Computed values

Crystal	Symmetry	System	Method	Remark	Calculated band gap [eV]	experiment
SbS	P-3m1	-	r²SCAN+D3(BJ)	-	0.0	-
Ga₃InP₂As₂	P4̄m2	-	HSE12	-	1.8	-
Zn₄S₃Te	R3m	-	r²SCAN+SOC	-	0.4	-
silver scandium fluoride Ag₂ScF₅	Immm	at p = 1.5 GPa	DFT-HSE06	-	3.5	-
K2GeBr4	C2/m	-	rev-vdW-DF2	-	2.4	-
strontium tungsten oxide SrW₂O₆	C2/m	-1% isotropic strain within the (001) plane	DFT-HSE06	-	2.6	-
rubidium selenide RbSe	Immm	-	evGW@r²SCAN	doubtful: differences from other cells or methods may come from unequal k-meshes, smearings or other settings	4.2	-
NiAs-type AlAs	P6₃/mmc	-	DFT-HSE06	-	0.0	AlAs (cubic, F-43m): band gap 2.16 eV (indirect)
Zr-Ni-Cu-Al compound ZrNiCuAl	P3̄m1	-	r²SCAN-L	-	0.0	-
lanthanum gold magnesium antimonide LaAuMgSb₂	P3m1	-	DFT-r2SCAN	doubtful: the gap is so narrow that the bands may be crossed or inverted	0.1	-
indium bromide InBr	Fm3̄m	-	DFT-HSE06	-	1.9	InBr (Cmcm): band gap 2.13 eV (an indirect exciton gap, at 2 K, by wavelength-modulated absorption, on a single crystal)
scandium aluminum nitride Sc₃AlN₄	Pm3̄m	-	DFT-HSE06	-	1.4	-
Nb-Ta-W compound NbTa₂W₃	Cmm2	-	HISS+SOC	-	0.0	-
Li3SbSe4	I-42m	-	DFT-HSE06	-	2.5	-
lead cadmium tin telluride PbCdSn₂Te₄	P2/m	uniaxial strain ∥ [001]: -2.4%	SCAN	-	0.0	-
layered CoLiO₂	R3̄m	uniaxially strained by +3.6% along [11̄00], zero transverse strain	SCAN0	-	5.6	-